DFT results

Crystal & Symmetry & Case & Functional & Remark & Result & experiment \\
\hline
MoSe2 & #11 & isolated sheet, number of layers: 1 & SevenNet-0+D3(BJ) (machine-learned potential) & doubtful & formation energy -0.62 eV atom⁻¹ & - \\
TiHfSi2C4 & #156 & - & MACE-MPA-0+D3(BJ) (machine-learned potential) & doubtful: the cell is unstable against strain in DFT & elastic tensor component C11 250.3 GPa; elastic tensor component C12 162.6 GPa; elastic tensor component C13 111.5 GPa; elastic tensor component C33 249.8 GPa; elastic tensor component C44 -90.33 GPa & - \\
CdBa2As2 & #36 & (100) surface plane, 9.1 Å slab & WC & doubtful: it includes the strain energy of another functional's geometry & γ_surf 0.79 J m⁻² & - \\
YMg2B6 & #10 & lutetium dopant on an yttrium site, on 1 of 4 sublattice sites & PBEsol & doubtful & ΔE_sub -0.43 eV & - \\
A15 IrNb3 & - & neutral niobium antisite on the iridium site, in the niobium-rich limit, using a cell of 32 atoms & r2SCAN & doubtful & ΔEf 0.19 eV & - \\
MnV3Ta2 & #166 & neutral manganese antisite on the tantalum site, relative to the pure elements, supercell of 24 atoms & r2SCAN & doubtful: it includes the strain energy of another functional's geometry & ΔEf 1.32 eV & - \\
Pd2SrAsP & #107 & neutral arsenic antisite on the phosphorus site, relative to the pure elements, supercell of 25 atoms & PBEsol & - & ΔEf 0.19 eV & - \\
NiSi2 & - & (111)-oriented slab, approximately 12 Å thick & rSCAN & - & work function φ 4.71 eV & - \\
alpha-SnS & #62 & (010) surface plane, 8.0 Å slab & HSEsol & - & E_vac − E_CBM 3.97 eV & SnS (Pnma): electron affinity 3.65 eV (single crystal, 300 K, XPS and IPES) \\
MoWN2 & #44 & - & r2SCAN & - & DOS within ~0.4 eV of EF 0.534 states/eV per atom & - \\
orthorhombic PtSi & Pnma & (001) surface, 11.9 Å film & PBE & - & calculated bandgap 0.00 eV & bulk PtSi (B31, Pnma): band gap 0 eV (a metal, no gap) \\
Y4In3Cu & Im-3m & - & WC & doubtful: it includes the strain energy of another functional's geometry & mixing energy relative to YCu and YIn in the Pm-3m structure 40.37 meV per atom & - \\
Al2AsP & #156 & cadmium dopant on an aluminum site (site 5 of 6), on 1 of 18 sublattice sites & MACE-MPA-0+D3(BJ) (machine-learned potential) & - & ΔE_sub 1.54 eV & - \\
WNbS4 & - & vanadium dopant on a niobium site in a sheet, on 1 of 6 sublattice sites & PBEsol & - & DOS within ~0.4 eV of EF 0.439 states/eV per atom & - \\
ZrTiSr2O6 & #124 & - & PBEsol+U & - & volume 12.9 Å³/atom & - \\
ZrHf2S6 & #12 & isolated sheet, 2-layer & TPSS & - & IP 6.42 eV & - \\
In5AsSb4 & #119 & - & PBE & - & calculated ε(lowest unoccupied) − ε(highest occupied) 0.000 eV & - \\
SnVS4 & #10 & isolated sheet, number of layers: 1 & HSE06 & - & maximum site-projected spin moment 1.160 μB & - \\
hcp Zn & - & - & PBEsol & doubtful: the pseudopotential, basis or grid may have caused an error & volume 13.3 Å³/atom & volume 15.21 Å³/atom (diffraction) \\
MgAgSb & F-43m & - & PBEsol & - & DOS within ~0.2 eV of EF 0.163 states/eV per atom; Fermi velocity averaged over the Fermi surface 7.231 10⁵ m/s & - \\
AgCuSnSe3 & Cm & (010) surface, 4.1 Å film & PET-MAD-S 1.6 (machine-learned potential) & - & γ_surf 0.30 J m⁻² & - \\
GaIn2P3 & #44 & (100) surface plane, 4.0 Å slab & HSE06@PBE & - & IP 5.84 eV & - \\
CdO & #225 & neutral missing cadmium atom, supercell of 32 atoms & PBE & - & average outward displacement of the defect's nearest neighbors 0.181 Å; maximum atomic displacement in the host lattice 0.181 Å & - \\
Ti3CN2 & Immm & - & PET-OMAD-S (machine-learned potential) & - & formation energy -1.67 eV atom⁻¹ & - \\
GeBi2S2Te2 & #160 & isolated sheet, 2-layer & LDA & doubtful & work function φ 5.57 eV & - \\
D022 ZrAl3 & I4/mmm & - & PBE & - & DOS within ~0.4 eV of EF 0.360 states/eV per atom & - \\
ZnCd3Te4 & #156 & - & HSE06@PBE & - & calculated largest eigenvalue gap in the neighborhood of the Fermi level 1.284 eV; calculated ε(lowest unoccupied) − ε(highest occupied) 1.284 eV & - \\
HgCdPCl & #160 & isolated sheet, 3-layer & PET-MAD-S 1.6+D3(BJ) (machine-learned potential) & - & cleaving energy 0.30 J m⁻² & - \\
MnRb2S2 & #72 & neutral missing manganese atom, supercell of 30 atoms & r2SCAN & not the ground state & net magnetic moment of the simulation cell (spin only) 23 μB; maximum site-projected spin moment 4.132 μB & - \\
SnSi5 & #44 & (010) surface plane, slab thickness 5.9 Å, H-passivated & r2SCAN & - & slab thickness between the outermost non-H nuclei 4.174 Å; minimum interatomic distance excluding H atoms 2.340 Å & - \\
covellite CuS & - & antimony dopant on a copper site (3-fold site), 16.7% Sb substitution & MS2 & doubtful: the cell's symmetry or starting geometry may have kept it from a lower structure & DOS within ~0.4 eV of EF 0.462 states/eV per atom & - \\
ZrSiSe & #129 & (100) surface plane, 9.0 Å slab & r2SCAN & doubtful: it includes the strain energy of another functional's geometry & γ_surf 1.66 J m⁻² & - \\